Calculated properties

1. Ba2MoO5 [P212121]: r2SCAN meta-GGA formation enthalpy -2.82 eV atom⁻¹
2. LuMgHf2N4 [Imma], (001) surface: DFT (PBEsol) γ_surf 1.46 J/m^2
3. MgK4S3 [C2/m, no. 12]: HSE06 hybrid DFT theoretical min. direct gap 3.63 eV, density ρ 1.96 g/cc, energy relative to competing phases 85 meV per atom
4. CsTiO10N3 [P2_1, no. 4]: r2SCAN+rVV10 formation enthalpy -1.17 eV atom⁻¹
5. Y3Ca2Te4Cl2 [P-3m1, no. 164]: r2SCAN+rVV10 transparency bandwidth above the lowest plasmon energy 0.00 eV, photon-energy span of the hyperbolic band 0.46 eV, chroma √(a*² + b*²) 20, L* 33, CIELAB a* 15, CIE b* -13
6. TaBO4 [I41/amd], temperature: 300, grain: 20: r2SCAN meta-GGA lattice thermal conductivity along the c axis at 300 K (BTE, r2SCAN) 51.97 W/mK
7. H3O4N [Pna2_1, no. 33]: r2SCAN+rVV10 atomic volume 8.7 A^3/atom [measured: volume 9.20 Å³/atom (diffraction)]
8. InZn2OF5 [Pmn2_1, no. 31]: G0W0 from r2SCAN onset energy of fast electron-initiated impact ionization (G0W0) 14.4 eV, one-shot GW band gap adopted for the impact-ionization rate calculation 5.31 eV, onset of fast hole impact ionization (II) in one-shot GW 12.7 eV, one-shot GW lifetime of electrons 15 eV above the bottom of the conduction band 7.71 fs
9. BiIr2Y5 [I4/mcm, no. 140], compare: mixture: RPBE against the same mixture relaxed again RPBE energy relative to the mixture of competing phases 20 meV per atom
10. Ge2Si2IBr [P3m1, no. 156], temperature: 300, bands: hse06, carriers: electrons, doping: 19: derived from HSE06 and from r2SCAN's bands fitted to HSE06's (with spin-orbit coupling) theoretical band gap with SOC 1.05 eV
11. Fe3Mn [Fm-3m, no. 225]: r2SCAN meta-GGA B_0 147 GPa
12. GaNi8Fe7 [I4/mmm, no. 139]: r2SCAN meta-GGA maximum on-site magnetic moment 2.97 μ_B, J_s 1.62 T, abs(P(E_F)) 49 %, energy gain of the FM state over the most stable alternative spin configuration 76 meV per magnetic atom
13. NbRbO3 [Cm, no. 8]: r2SCAN meta-GGA density ρ 5.46 g/cc, cohesive energy of the solid 5.84 eV atom⁻¹
14. Sn3Ba2Ge3 [P-6m2, no. 187]: r2SCAN meta-GGA B_0 31 GPa
15. Ca2Ga2TeO8 [C2/m]: r2SCAN meta-GGA atomic volume 12.6 A^3/atom
16. AlLiCsF5 [Imma, no. 74]: HSE06 hybrid DFT theoretical energy band gap 9.04 eV